{"compound": "ordered Hf₀.₂Ti₀.₈N", "space_group": "I4/mmm", "method": "DFT-r2SCAN", "cell volume per atom [Å^3/atom]": 10}
{"compound": "In3PAs2", "space_group": "Cm", "method": "PET-OMat-S (machine-learned potential)", "cell volume per atom [Å^3/atom]": 29}
{"compound": "TiNb3S8", "space_group": "P-3m1", "method": "r2SCAN+D3(BJ)", "cell volume per atom [Å^3/atom]": 19}
{"compound": "Co4 Ga3 Mn1", "space_group": "Pmmm", "system": "+0.8% equibiaxial strain in (100)", "method": "DFT-PBEsol", "cell volume per atom [Å^3/atom]": 12}
{"compound": "Hf5ZrSn2Ge", "space_group": "Amm2", "system": "+2.4% uniaxial strain along [010]", "method": "SevenNet-0 (machine-learned potential)", "cell volume per atom [Å^3/atom]": 22}
{"compound": "MoCu2B4", "space_group": "Immm", "system": "+0.75% uniaxial strain along [010]", "method": "DFT-r2SCAN", "cell volume per atom [Å^3/atom]": 9}
{"compound": "Nd1 O6 Ru1 Sr2", "space_group": "Fm3̄m", "method": "DFT-r2SCAN", "remark": "doubtful", "cell volume per atom [Å^3/atom]": 15}
{"compound": "Zr6IrBiSb", "space_group": "P-62m", "method": "PET-OMat-S (machine-learned potential)", "cell volume per atom [Å^3/atom]": 22}
{"compound": "Br2 O6 Sb4 Sr1", "space_group": "I4/mmm", "method": "SevenNet-l3i5+D3(BJ) (machine-learned potential)", "cell volume per atom [Å^3/atom]": 18}
{"compound": "tetragonal magnesium difluoride", "system": "+2% equibiaxial strain in (110)", "method": "DFT-PBEsol", "cell volume per atom [Å^3/atom]": 11, "lab value": "unstrained MgF2 (P42/mnm): volume 10.88 Å³/atom (diffraction)"}
{"compound": "ordered Hf₀.₈Ti₀.₂S₀.₂Se₁.₈", "space_group": "P3m1", "method": "r2SCAN+D3(BJ)-ATM", "cell volume per atom [Å^3/atom]": 25}
{"compound": "Au3 Lu2 Y1", "space_group": "P4/mmm", "method": "rev-vdW-DF2", "cell volume per atom [Å^3/atom]": 22}